DFT results

According to r²SCAN+rVV10, Hg$_3$MgTe$_4$ (P$\bar{4}$3m, no. 215) has a density of 6.86 g/cm³, an energy above competing phases of 13 meV/atom and a cohesive energy of 2.12 eV/atom. At the r²SCAN+D4 level, ScOI (P4/nmm) shows a density of 4.94 g/cm³ and an energy above competing phases of 42 meV/atom. According to DD-r²SCANH with spin-orbit coupling, InKO$_2$ (R$\bar{3}$m, no. 166) has an excess of the least direct gap over the band gap by DD-r2SCANH of 0.15 eV. As measured, HgNi (P4/mmm) has a volume of 13.99 Å³/atom (diffraction). At the RPBE level, HgNi (Pm$\bar{3}$m, no. 221) (compare: mixture) shows a volume in RPBE of 16.15 Å³ per atom and a formation energy in RPBE of 0.379 eV per atom. According to DFT-r2SCAN, SnRb$_2$F$_6$ (P$\bar{3}$m1, no. 164) has a net magnetic moment of 0.00 μB per atom. According to DFT-r2SCAN, Pt5TlSi (P4/mmm) has a formation energy of -0.38 eV per atom. According to r²SCAN+D4, ScOBr (C2/m, no. 12) has a hole mass in the lightest direction of 0.52 mₑ, a hole mass in the heaviest direction of 18.62 mₑ, a holes' distance to the next band at their edge of 0.10 eV and a mean hole mass within the layers of 1.00 mₑ. According to r²SCAN+rVV10, harmonic, elpasolite Cs2LiYCl6 (Fm-3m) has a highest phonon by r2SCAN with dispersion forces of 308 cm⁻¹, a frequency of the most imaginary phonon by r2SCAN with dispersion forces (negative, or 0 if there is none) of 0 cm⁻¹, a frequency of the lowest optical phonon at the zone's centre by r2SCAN with dispersion forces (negative if imaginary) of 53 cm⁻¹ and a frequency of the octahedra's tilt by r2SCAN with dispersion forces (negative if imaginary) of 52.6 cm⁻¹.